{"compound": "WRuN2", "space_group": "Cc", "method": "GGA-PBE", "computed energy band gap [eV]": 0.00}
{"compound": "trigonal Al₂YSi₂", "space_group": "P3̄m1, no. 164", "experimental value": "volume 20.06 Å³/atom (diffraction)", "method": "PET-OMat-S (machine-learned potential)", "V/N [Å^3/atom]": 20.1}
{"compound": "tetragonal ZnMnTe₂", "space_group": "P4̄m2, no. 115", "system": "(001) biaxial strain, ε = -1.5%", "method": "GGA-PBEsol", "effective mass of electrons [mₑ]": 0.64}
{"compound": "wurtzite magnesium telluride", "system": "(101̄0) biaxial strain, ε = +3%", "experimental value": "unstrained MgTe (β, wurtzite, P63mc): static permittivity 6.1", "method": "GGA-PBEsol", "static ε_r": 8.2}
{"compound": "beta-lutetium orthoborate", "system": "(0001) biaxial strain, ε = +1%", "method": "PBE+D3(BJ)", "harmonic average of the effective mass of holes over crystal directions [mₑ]": 1.339, "energy relative to the unstrained structure [meV atom⁻¹]": 1.993, "⟨σ_∥⟩ (tension positive) [GPa]": 2.770}
{"compound": "TaWSe4", "space_group": "P-6m2", "method": "PBE+D3(BJ)", "density of states within about 0.2 eV of the Fermi energy [states/eV per atom]": 0.434}
{"compound": "Si2GeO6", "space_group": "C222", "system": "-2% biaxial strain in the (001) plane", "method": "GGA-PBE", "V/N [Å^3/atom]": 14.6}
{"compound": "tetragonal In₂PAs", "space_group": "P4̄m2, no. 115", "method": "GGA-PBE", "lowest optical-branch frequency at the BZ center (negative for an imaginary mode) [1/cm]": 58.03}